CCl3F3Si (space group C2/m), +2.4% uniaxial strain along [100] / rVV10 / calculated lowest direct bandgap: 5.788 eV
CdI2-type SiS2 / M05 / calculated lowest direct bandgap: 3.587 eV / median of the energy distribution of optical transitions: 8.222 eV
rhombohedral Mg5Zn2Se3Te4 (space group R3m, No. 160) / PBEsol / calculated lowest direct bandgap: 1.310 eV
triclinic C10H8BrNO2S (space group P-1, No. 2) / rVV10 / calculated lowest direct bandgap: 3.502 eV
hexagonal diamond Si (space group P63/mmc), +2.25% shear strain between [0001] and [1-100] / LDA / calculated lowest direct bandgap: 0.979 eV; vs experiment: unstrained Si (Fd-3m): smallest direct gap = 3.48 eV
tetragonal SrCu2SiS4 (space group P-42c, No. 112), at 6 GPa / PBEsol+D3(BJ) / calculated lowest direct bandgap: 0.968 eV; vs experiment: SrCu2SiS4 (P31) at ambient pressure: smallest direct gap = 3.4 eV (powder, diffuse reflectance)
tetragonal Zn5OTe4 (space group I-4, No. 82) / PBEsol / calculated lowest direct bandgap: 0.594 eV
tetragonal ZrPtO4 (space group I41md, No. 109) / HSE06 / calculated lowest direct bandgap: 2.789 eV
tetragonal KRb3Li4Te4 (space group I4mm, No. 107), -1.5% biaxial strain in the (001) plane, other dimensions held / GLLB-SC / calculated lowest direct bandgap: 4.812 eV
trigonal SrPbZn2O2S2 (space group P3m1, No. 156), +2.4% uniaxial strain along [11-20] / DD-r²SCANH / calculated lowest direct bandgap: 3.738 eV / median of the energy distribution of optical transitions: 7.476 eV
monoclinic C5FeSe5 (space group C2/c, No. 15), +1% biaxial strain in the (100) plane / HSE06 / calculated lowest direct bandgap: 2.396 eV / orientationally averaged effective hole mass (harmonic average): 1.091 m₀
AuInS2 (space group P42/m) / PBEsol (remark: doubtful: it relaxed to a cell whose proportions differ from the given one's by over 8%) / calculated lowest direct bandgap: 2.874 eV
trigonal Bi2O3 (space group P31c, No. 159) / WC / calculated lowest direct bandgap: 1.410 eV; vs experiment: Bi2O3 (β, tetragonal, P-421c): band gap = 2.58 eV
monoclinic TiPt2Se5Te (space group Cm, No. 8) / r²SCANh / calculated lowest direct bandgap: 0.774 eV
hexagonal BaNiO3 (space group P63mc, No. 186), +2.25% biaxial strain in the (0001) plane, other dimensions held / BEEF-vdW / calculated lowest direct bandgap: 1.355 eV
rhombohedral ordered ZnS0.25Te0.75 (space group R3m, No. 160) / PBEsol / calculated lowest direct bandgap: 0.439 eV
CdZn5SSe5 (space group P3m1), -0.8% uniaxial strain along [11-20] / r²SCAN0 / calculated lowest direct bandgap: 3.289 eV
orthorhombic Tl2PdF3Cl (space group Amm2, No. 38) / PBEsol / calculated lowest direct bandgap: 1.456 eV
tetragonal ordered InAs0.25Sb0.75 (space group I-42m, No. 121), on the lattice of Ga4AsSb3 / evGW0@r²SCAN / calculated lowest direct bandgap: 1.265 eV
trigonal H8TiN2F6 (space group P-3m1, No. 164), at 2 GPa / DD-r²SCANH / calculated lowest direct bandgap: 10.24 eV / median of the energy distribution of optical transitions: 18.67 eV
HfO2 (space group Pmn21), +2.25% shear strain between [100] and [010] / HSE06 / calculated lowest direct bandgap: 5.811 eV / strain energy: 1.618 meV per atom / τ_shear: 2.061 GPa; vs experiment: unstrained HfO2 (phase not stated): smallest direct gap = 5.9 eV
orthorhombic CS2 (space group Cmce, No. 64), +4.5% biaxial strain in the (010) plane, other dimensions held / rVV10 / calculated lowest direct bandgap: 2.925 eV
tetragonal MgAu2F12 (space group P-4m2, No. 115), at 1.5 GPa / rev-vdW-DF2 / calculated lowest direct bandgap: 1.223 eV
C7Si (space group P-4m2) / HSE06 / calculated lowest direct bandgap: 3.500 eV